[DFT-PBEsol] Ti2VC3 [Immm], (001) surface, 13.5 Å film: mean distance to the nearest neighbour = 2.066 Å, distance between the film's outermost nuclei = 11.83 Å, shortest distance between two atoms = 2.000 Å
[DFT (LDA)] Zr₂CN [No. 47], sulfur substituting for nitrogen, +3% biaxial strain in the (100) plane (cubic {110}), 1 in 8 substituted: density of states within about 0.4 eV of the Fermi level = 0.267 states/eV per atom
[DFT-PBE] (110) bcc potassium metal surface, 7.5 Å slab: mean distance to the nearest neighbour = 4.539 Å, distance between the film's outermost nuclei = 3.729 Å, shortest distance between two atoms = 4.539 Å
[DFT (r2SCAN)] vacancy-ordered double perovskite Rb2SnBr6 [Fm-3m], (111) surface, 12.3 Å film: ionization energy = 6.6 eV
[DFT-PBE] B2 NiAl [Pm-3m], (110) surface, 12.1 Å film: work function = 4.6 eV; vs measured: work function 4.8 eV (single crystal, (110) face)
[PW91] AlGaS₃ [No. 12] (remark: doubtful): hole mass (harmonic mean over directions) = 0.968 m_e
[HSE06@PBE] (112̄0) CdPbSSe surface [No. 160], 4.0 Å slab: electron affinity = 3.1 eV
[vdW-DF-C09] Mo₂SeTe₃ [No. 31]: hole mass (harmonic mean over directions) = 1.376 m_e
[PET-OMAD-S (machine-learned potential)] PbMg₅ [No. 189], zinc substituting for magnesium (next to 10 Mg and 2 Pb), 1 out of 30: substitution energy = 0.2 eV
[DFT-PBE] (112̄0) Cd₃Se₂Te surface [No. 156], 8.8 Å slab: electron affinity = 4.1 eV
[r²SCAN+rVV10] CoNiB2 [Pmn21], (100) surface, 4.5 Å film: work function = 5.4 eV
[DFT-PBE] AlGaNAs [No. 156], neutral gallium-on-aluminum antisite defect (site 1 of 3), periodic cell with 36 atoms: mean outward shift of the defect site's first shell of neighbours = 0.733 Å, largest shift of a host atom = 0.737 Å
[DFT (r2SCAN)] MoCr₂Si [No. 40] (remark: doubtful: it includes the strain energy of another functional's geometry): formation energy = -0.1 eV per atom
[DFT-PBEsol] Cd5ZnSe6 [R3], Bi substituting for Cd (site 2 of 3), 1 in 10 (remark: doubtful): lattice constant c = 20.88 Å
[PBE0@PBE] ZrHfS₄ [No. 12], nanosheet, 1L: calculated band gap = 2.7 eV
[DFT-PBE] (112̄0) GaInAs₂ surface [No. 156], 8.4 Å slab: mean distance to the nearest neighbour = 2.519 Å, distance between the film's outermost nuclei = 7.060 Å, shortest distance between two atoms = 2.447 Å